Within r²SCAN+U, Ni₅TiO₂F₁₀ (#113) is found to have a computed band-gap energy of 2.55 eV.
CsAlI₄ (#14) was studied in HSE, where its computed band-gap energy equals 4.80 eV.
Within an optimally tuned hybrid with spin-orbit coupling, rock salt BaSe (#225) is found to have a computed band-gap energy of 3.45 eV. Measurements on it find a band gap of 3.6 eV.
Li4P2Se6 (P-31m) was studied in HSE, where its computed band-gap energy equals 2.34 eV.